{"compound": "ruarsite (RuAsS)", "space_group": "P21/c", "system": "at 300 K", "method": "r2SCAN", "frequency below which heat is carried (50%) [cm-1]": 94, "frequency below which heat is carried (90%) [cm-1]": 166}
{"compound": "LaAsO₄", "space_group": "I4₁/a, No. 88", "system": "conduction-band electrons", "method": "HSE06+SOC", "Seebeck coefficient at 600 K (doping 1e+18 per cm³) [μV/K]": -705, "Seebeck coefficient at 600 K (doping 1e+19 per cm³) [μV/K]": -508, "Seebeck coefficient at 600 K (doping 1e+20 per cm³) [μV/K]": -323, "Seebeck coefficient at 600 K (doping 1e+21 per cm³) [μV/K]": -160}
{"compound": "CaCu2O4", "space_group": "I41/a", "system": "at 300 K", "method": "r2SCAN", "lattice thermal conductivity [W/(m K)]": 17, "isotopically pure lattice thermal conductivity [W/(m K)]": 17, "lattice thermal conductivity in 100 nm grains [W/(m K)]": 9.7, "lattice thermal diffusivity [mm²/s]": 5.8, "isochoric heat capacity [MJ/(m³ K)]": 2.86, "heat capacity weighted anharmonic linewidth percent of frequency": 0.96}
{"compound": "Ca₄Te₂SeS", "space_group": "P2/m, No. 10", "system": "at 600 K", "method": "r²SCAN+rVV10", "lattice thermal conductivity (a) [W/(m K)]": 2.8, "lattice thermal conductivity (b) [W/(m K)]": 3.0, "lattice thermal conductivity (c) [W/(m K)]": 2.9}
{"compound": "La₂Mo₃O₁₂", "space_group": "P4̄2₁m, No. 113", "method": "r2SCAN", "remark": "without LO-TO splitting", "highest zone-center phonon [cm⁻¹]": 976}
{"compound": "KZn(CO3)F", "space_group": "P-6c2", "system": "holes", "method": "HSE06+SOC", "Seebeck coefficient at 300 K (doping 1e+18 per cm³) [μV/K]": 750, "Seebeck coefficient at 300 K (doping 1e+19 per cm³) [μV/K]": 551, "Seebeck coefficient at 300 K (doping 1e+20 per cm³) [μV/K]": 354, "Seebeck coefficient at 300 K (doping 1e+21 per cm³) [μV/K]": 170}
{"compound": "La7GdO12", "space_group": "I212121", "system": "at 600 K", "method": "r2SCAN", "frequency below which heat is carried in 100 nm grains (50%) [cm-1]": 51, "frequency below which heat is carried in 100 nm grains (90%) [cm-1]": 117}
{"compound": "MgCd₂S₃", "space_group": "Imm2, No. 44", "method": "r2SCAN", "largest shear thickness coupling k2 [%]": 4.6, "largest clamped film e31f [C/m²]": 0.34, "largest harvesting figure [GPa]": 1.6}
{"compound": "Ba₂ZrTiS₆", "space_group": "R3̄m, No. 166", "method": "r²SCAN+SOC", "remark": "The undoped crystal's own electrons and holes change the coefficient by 10 μV/K or more up to 10¹⁸ per cm³ at 300 K, up to 10¹⁹ at 600 K and up to 10²⁰ at 900 K, and the second set's often at heavier doping and lower temperature too. Those values, of which some even have their sign reversed, hang on the gap, and on giving electrons and holes the same relaxation time. r2SCAN usually makes a gap too narrow. HSE06 gives these bands a gap of 0.64 eV", "undoped conductivity over relaxation time (300 K) [×10¹⁸ per Ω m s]": 0.040, "undoped conductivity over relaxation time (600 K) [×10¹⁸ per Ω m s]": 0.54, "undoped conductivity over relaxation time (900 K) [×10¹⁸ per Ω m s]": 1.7}
{"compound": "CuAl3P2Se2", "space_group": "P-4m2", "method": "r2SCAN", "strongest Raman line [cm-1]": 455, "strongest Raman line percent of area": 35, "strongest Raman line efficiency [×10⁻⁹ per cm per sr]": 800, "total Raman efficiency [×10⁻⁹ per cm per sr]": 2300, "mean electronic permittivity": 7.16}
{"compound": "InSe", "space_group": "Pnnm, No. 58", "method": "HSE06", "electronic permittivity": 10.3, "refractive index": 3.20, "birefringence": 0.584, "reflectance below the gap": 0.275, "electronic polarisability [Å³ per formula unit]": 9.48, "measured": "InSe (layered, R3m): electronic permittivity = 7.34 (in the basal plane, reflectivity)"}
{"compound": "CaGa2As2O7", "space_group": "R32", "method": "r2SCAN", "highest phonon frequency [cm-1]": 979, "highest longitudinal phonon frequency at gamma [cm-1]": 979, "mean phonon frequency [cm-1]": 355, "Debye temperature of the mean phonon frequency [K]": 681, "widest phonon gap [cm-1]": 210, "zero point energy [meV/atom]": 66.1}